Q: What does HSE06 give for MoNi2Al (P4/mmm)?
A: The V/N is 12.1 Å³ per atom.

Q: What does rVV10+SOC give for CaF2-type PtAl₂ (uniaxially strained by +2.4% along [111])?
A: The V/N is 17.9 Å³ per atom.
When unstrained PtAl2 (Fm-3m) is measured, the volume is 17.20 Å³/atom (diffraction).

Q: What does optB86b-vdW give for W5VN6 (P-6m2)?
A: The V/N is 10.0 Å³ per atom.

Task: estimate the HSEsol result for TiMo2Ga9 (Fmmm).
Answer: V/N 14.6 Å³ per atom

Task: estimate the HSE06 result for RhPt₃ (#123).
Answer: V/N 14.7 Å³ per atom

Q: What does rSCAN give for BaCuGa (P-6m2)?
A: The V/N is 27.0 Å³ per atom.

Task: estimate the r2SCAN+SOC result for In₂B₂AsP₃ (#6).
Answer: V/N 18.4 Å³ per atom

Q: What does r2SCAN give for YRh₂PtB (#123)?
A: The V/N is 14.9 Å³ per atom.

Q: What does PET-OMAD-S (machine-learned potential) give for La3Zr2N4 (P-3m1)?
A: The V/N is 17.1 Å³ per atom.

Q: What does PBEsol give for LiH₂N (#8)?
A: The V/N is 7.5 Å³ per atom.
In the lab, LiH2N (I-4) shows a volume of 8.13 Å³/atom (diffraction).

Q: What does r2SCAN give for PbSnSe2 (Pmmn)?
A: The V/N is 28.4 Å³ per atom.

Q: What does r2SCAN+SOC give for YIr₃B₂ (#191)?
A: The V/N is 13.4 Å³ per atom.
As measured, YIr3B2 (C2/m) has a volume of 13.18 Å³/atom (diffraction).

Task: estimate the r2SCAN result for KNa₂TlBrCl₃ (#6).
Answer: V/N 28.0 Å³ per atom

Q: What does r2SCAN give for Pd₂In (#227)?
A: The V/N is 17.7 Å³ per atom.

Q: What does rev-vdW-DF2 give for In₂Ga₂AlN₅ (#160)?
A: The V/N is 13.0 Å³ per atom.

Task: estimate the r2SCAN+rVV10 result for Mg6NiPtPd4 (I4/mmm).
Answer: V/N 15.2 Å³ per atom